Crystal & Space group & System & Method & Remark & Result & measured \\
\hline
indium sulfide In₅S₇ & C2/m, no. 12 & Br dopant on a S site (site 3 of 4), 1 out of 21 & GGA-PBEsol & - & electronic DOS in a window of about ±0.4 eV centered on the Fermi energy 0.196 states/eV per atom & - \\
Al2MoO6 & P42/mnm & (100) surface, 6.7 Å film & MS1 & - & ionization potential 7.26 eV & - \\
CuAl2-type AgIn₂ & - & Cr dopant on an In site, 1 out of 16 & PBEsol+DMFT & - & maximum long-time d-shell magnetic moment in the paramagnetic phase 4.599 Bohr magnetons; max. instantaneous d moment 4.648 Bohr magnetons & - \\
W3PN2 & R32 & - & HSE & doubtful: it includes the strain energy of another functional's geometry & formation enthalpy 0.11 eV atom⁻¹ & - \\
lithium manganese titanium selenide Li₂Mn₂TiSe₆ & P3̄1m, no. 162 & - & r²SCAN & - & formation enthalpy -1.10 eV atom⁻¹ & - \\
YHf2Zr3N6 & C2/m & (100) surface, 20.6 Å film & r²SCAN+D3(BJ) & - & calculated E_gap 0.00 eV & - \\
niobium telluride Nb₅Te₄ & I4/m, no. 87 & Re dopant on a Nb site (12-fold site), 1 out of 25 & vdW-DF2 & doubtful: it includes the strain energy of another functional's geometry & ΔE_sub -2.60 eV & - \\
Bi₂InSbSTe₅ & Pm, no. 6 & - & mBEEF & doubtful: it includes the strain energy of another functional's geometry & formation enthalpy -0.20 eV atom⁻¹ & - \\
Tl₃AsSe₃ (thallium arsenic selenide) & R3m, no. 160 & neutral Se-on-As antisite, cell size N_atoms = 28 & r²SCAN & - & mean outward NN displacement Δr around the defect 0.131 Å; maximum atomic displacement in the host lattice 0.149 Å & - \\
TaMoCo5Al & Amm2 & neutral Al-on-Co antisite (site 3 of 3), 32-atom cell, from the pure elements & HSE & doubtful: it includes the strain energy of another functional's geometry & E_form -0.88 eV & - \\
terbium nickel phosphide TbNi₂P₂ & I4/mmm, no. 139 & - & GGA-PBEsol & - & mean atomic volume 13.6 A^3/atom & volume = 14.01 Å³/atom (diffraction) \\
magnesium hafnium oxide MgHf₂O₅ & Cmcm, no. 63 & (001) surface, 10.4 Å thick & r²SCAN+rVV10 & - & ionization potential 5.66 eV & - \\
strontium tantalum niobium oxide Sr₃TaNbO₈ & R3m, no. 160 & - & LDA & - & electron effective mass m* 0.43 m0 & - \\
Hf8C3N3S2 & P-3m1 & neutral N vacancy (site 2 of 2), 48-atom cell & r²SCAN & - & electronic DOS in a window of about ±0.4 eV centered on the Fermi energy 0.300 states/eV per atom & - \\
Mg₂SeTe & I4̄2d, no. 122 & - & MACE-MPA-0 (machine-learned potential) & - & formation enthalpy -1.07 eV atom⁻¹ & - \\
titanium zinc antimonide Ti₅ZnSb₂ & I4/mcm, no. 140 & - & r²SCAN & - & formation enthalpy -0.51 eV atom⁻¹ & - \\
intermetallic Ti₂Au & I4/mmm, no. 139 & - & rMS-RPBEl & - & electronic DOS in a window of about ±0.4 eV centered on the Fermi energy 0.717 states/eV per atom & - \\
Cs2Ga2P2O & C2/m & - & r²SCAN+D3(BJ) & doubtful: it includes the strain energy of another functional's geometry & formation enthalpy -1.00 eV atom⁻¹ & - \\
Sr₂Ga₂TaNbO₁₀ & P1̄, no. 2 & - & SevenNet-0 (machine-learned potential) & - & shear sound speed (polycrystalline) 3.004 km s⁻¹; θ_D from elastic constants 412.6 K & - \\
Fe4NiAl5 & P4/mmm & (110) surface, 8.1 Å film & r²SCAN & - & electronic DOS in a window of about ±0.2 eV centered on the Fermi energy 0.478 states/eV per atom; spin polarization around the Fermi energy -34.83 %; largest on-site spin moment 2.746 Bohr magnetons & - \\
barium bismuth oxide Ba₅Bi₂O₂ & C2/m, no. 12 & (010) surface, 11.1 Å thick & r²SCAN & - & ionization potential 2.33 eV & - \\
double perovskite MgLa₂GeO₆ & - & Ag dopant on a Mg site, 1 out of 4 & PBEsol+SOC & - & net spin magnetic moment per cell 0.984 Bohr magnetons; largest on-site spin moment 0.409 Bohr magnetons; max. abs. orbital moment on a single atom 0.079 Bohr magnetons & - \\
Sc₆As₂Te₃Se & C2/m, no. 12 & neutral Sc vacancy (next to 2 As, 1 Se and 3 Te), vs. pure elements, 36 atoms/cell & MACE-MPA-0 (machine-learned potential) & - & E_form 1.47 eV & - \\
BaRuTeO₆ & P312, no. 149 & - & GGA-PBEsol & - & largest on-site spin moment 1.211 Bohr magnetons & - \\
sodium lithium barium hydride NaLiBa₂H₆ & P4/mmm, no. 123 & Ca dopant on a Na site, 1 out of 4 & MVS & doubtful & net spin magnetic moment per cell 0.206 Bohr magnetons; largest on-site spin moment 0.015 Bohr magnetons & - \\
NbMo₃Se₆Te₂ & P1, no. 1 & Cl dopant on a Se site (site 1 of 6), 1 out of 12 & r²SCAN+D3(BJ) & - & electronic DOS in a window of about ±0.4 eV centered on the Fermi energy 0.472 states/eV per atom & - \\
AlB2-type manganese diboride & - & Cu dopant on a Mn site, 1 out of 8 & GGA-PBEsol & - & ΔE_sub 2.73 eV & - \\
Zr₃Ge₂SiN₈ & Imm2, no. 44 & neutral N vacancy (next to 1 Ge and 3 Zr), cell size N_atoms = 28 & HSE & - & calculated widest gap in the density of states around E_F 0.207 eV; calculated HOMO-LUMO energy gap ΔE_HL 0.000 eV & - \\
palladium nickel silicide Pd₃NiSi₄ & Pm, no. 6 & neutral Si vacancy (site 3 of 4), vs. pure elements, 32 atoms/cell & r²SCAN+SOC & doubtful: it includes the strain energy of another functional's geometry & E_form 0.71 eV & - \\
La6AgAuO12 & C2/m & - & r²SCAN & - & average distance from Ag to its 4 nearest neighbors 2.006 Å & - \\
ScHfRh6 & P4/mmm & - & GGA-PBEsol & - & electronic DOS in a window of about ±0.4 eV centered on the Fermi energy 0.969 states/eV per atom & - \\
intermetallic GaBi₂ & I4/mmm, no. 139 & - & r²SCAN & - & formation enthalpy 0.19 eV atom⁻¹ & - \\